crystal, symmetry, system, functional, remark, result, experimental value
TiV3, Fm-3m, -, GGA-PBEsol, -, bulk modulus 171 GPa, -
Zr2Se, P63/mmc, +1% (11-20) biaxial strain, GFN1-xTB (tight binding), doubtful: it relaxed to a cell whose proportions differ from the given one's by over 8%, volume 27.2 Å³ per atom, unstrained Zr2Se (Pnnm): volume 19.98 Å³/atom (diffraction)
BiSb3S6, Cm, under 1.5 GPa, rVV10, doubtful, longest distance from Bi to its first shell of neighbours 2.922 Å, -
Ca2Tl3Al, Cm, -, r²SCAN, -, density of states within about 0.2 eV of the Fermi level 0.418 states/eV per atom, -